low quartz (SiO2), external pressure of 3 GPa
functional: HSE06
calculated smallest direct gap: 8.205 eV
observed: SiO2 (P42/mnm) at ambient pressure: optical gap 8.75 eV (single crystal, 290 K, optical absorption threshold)

Zn2ScNO2 (Cmc21)
functional: PBE0
calculated smallest direct gap: 4.229 eV

Be2CuGaS4 (I-42m)
functional: AFQMC
cohesive energy: 4.210 eV/atom

Ba6S5Te (C2/m)
functional: r2SCAN
lattice constant a: 8.011 Å
lattice constant b: 13.87 Å
lattice constant c: 8.000 Å
density: 4.409 g/cm³
mean distance to the nearest neighbour: 3.185 Å
β of the conventional cell: 109.5 °

Nb2W2TiC5 (P3m1)
functional: OFR2
volume: 11 Å³/atom

4Hb-TaS2 (P63/mmc)
functional: HSE03
calculated band gap: 0.0 eV

Mg4Al3GaAs4O4 (P1)
functional: HSE06
hole mass (harmonic mean over directions): 1.064 m_e
energy of mixing from MgGaAsO and MgAlAsO in the Pca21 structure: 0.431 meV/atom

Sc2TiAuC (P4/mmm), external pressure of 4 GPa
functional: r2SCAN+rVV10
density of states within about 0.2 eV of the Fermi level: 0.698 states/eV per atom

Zr3V3C5N (P4/mmm), on the lattice of Ti3V3C5N
functional: mTASK
density of states within about 0.4 eV of the Fermi level: 0.393 states/eV per atom

NbCu3 (Pm-3m)
functional: r2SCAN+SOC
density of states within about 0.2 eV of the Fermi level: 1.607 states/eV per atom

ZnPbP2 (I-42d)
functional: r2SCAN
lowest optical phonon at the zone centre (negative if imaginary): 63.10 cm⁻¹

ZrWSeTe3 (P3m1)
functional: r2SCAN+rVV10
lowest optical phonon at the zone centre (negative if imaginary): 19.51 cm⁻¹